magnesia [P4$_2$/mnm, no. 136]
functional: r²SCAN
V/N: 12.3 Å³/atom
observed: MgO (Fm-3m): volume 9.33 Å³/atom (diffraction)

Y$_2$Ni$_3$ZnSn$_4$ intermetallic [P$\bar{4}$m2, no. 115]
functional: r²SCAN
V/N: 19.6 Å³/atom

NbV2As3 [Pmc21]
functional: r²SCAN
V/N: 16.4 Å³/atom

Nb2Fe3Ru [R-3m]
functional: r²SCAN
V/N: 14.2 Å³/atom

cadmium antimonide [Pbca, no. 61]
functional: r²SCAN+rVV10
V/N: 28.8 Å³/atom
observed: volume 28.46 Å³/atom (diffraction)

PdPt6Al [P4/mmm]
functional: r²SCAN
V/N: 14.9 Å³/atom

Rb2NpBr4F2 [C2/m]
functional: r²SCAN+U
V/N: 31.1 Å³/atom

Mn$_5$Li$_6$SbO$_{12}$ [C2, no. 5]
functional: r²SCAN+U
V/N: 10.4 Å³/atom

As$_3$Cl$_{11}$ [Cm, no. 8]
functional: r²SCAN+rVV10
V/N: 31.6 Å³/atom

RbNaLaBr5 [C2/c]
functional: r²SCAN+rVV10
V/N: 38.3 Å³/atom

Pb3Po2Br2 [C2/m]
functional: r²SCAN+rVV10
V/N: 36.8 Å³/atom

ordered Hf$_{0.75}$Zr$_{0.25}$Al$_2$ [P3m1, no. 156]
functional: r²SCAN
V/N: 17.2 Å³/atom

VOF3 [Pm]
functional: r²SCAN+rVV10
V/N: 12.0 Å³/atom
observed: VOF3 (P21/c): volume 13.02 Å³/atom (183 K, diffraction)

ThGe2 [Cmmm]
functional: r²SCAN
V/N: 23.5 Å³/atom

Na$_3$Ca$_2$ReO$_6$ (sodium calcium rhenium oxide) [C2/m, no. 12]
functional: r²SCAN
V/N: 12.6 Å³/atom

LiAc$_3$Cr$_2$O$_9$ (lithium actinium chromium oxide) [C2, no. 5]
functional: r²SCAN+U
V/N: 12.0 Å³/atom

NiRuTe$_4$ (nickel ruthenium telluride) [P2$_1$/c, no. 14]
functional: r²SCAN
V/N: 22.7 Å³/atom

FePuF$_5$ (iron plutonium fluoride) [C2/c, no. 15]
functional: r²SCAN+U
V/N: 16.3 Å³/atom

Na$_2$C$_6$O$_6$S$_2$Cl$_4$·2H$_2$O [P2$_1$/c, no. 14]
functional: r²SCAN+rVV10
V/N: 13.0 Å³/atom
observed: volume 13.32 Å³/atom (153 K, diffraction)

NiPt$_4$Al intermetallic [Cmmm, no. 65]
functional: r²SCAN
V/N: 14.2 Å³/atom

RuPd$_3$Pt$_4$ intermetallic [I4/mmm, no. 139]
functional: r²SCAN
V/N: 15.0 Å³/atom

KCo$_2$ScCl$_8$ (potassium cobalt scandium chloride) [C2/m, no. 12]
functional: r²SCAN+U+rVV10
V/N: 26.1 Å³/atom

Ba$_6$Se$_5$ (barium selenide) [C2/m, no. 12]
functional: r²SCAN+rVV10
V/N: 38.9 Å³/atom

ZrTi$_5$Ga$_3$ intermetallic [P6$_3$/mcm, no. 193]
functional: r²SCAN
V/N: 16.8 Å³/atom

K3Cu2PdBr9 [P-3m1]
functional: r²SCAN+rVV10
V/N: 26.5 Å³/atom

Gd$_2$Re$_2$C$_3$ (gadolinium rhenium carbide) [C2/m, no. 12]
functional: r²SCAN
V/N: 14.6 Å³/atom

K$_2$TlPuCl$_6$ (potassium thallium plutonium chloride) [P2$_1$/c, no. 14]
functional: r²SCAN+U
V/N: 32.6 Å³/atom

VNiRuAl intermetallic [F$\bar{4}$3m, no. 216]
functional: r²SCAN
V/N: 12.8 Å³/atom

Ba$_2$CuZrSe$_5$ (barium copper zirconium selenide) [Cmc2$_1$, no. 36]
functional: r²SCAN+rVV10
V/N: 27.1 Å³/atom

ScMn$_6$Ge$_6$ (scandium manganese germanide) [P6/mmm, no. 191]
functional: r²SCAN
V/N: 14.2 Å³/atom
observed: volume 14.33 Å³/atom (diffraction)

Mg$_{14}$AgAl intermetallic [P4/mmm, no. 123]
functional: r²SCAN
V/N: 21.4 Å³/atom

CrTiVTe4 [Cm]
functional: r²SCAN
V/N: 25.3 Å³/atom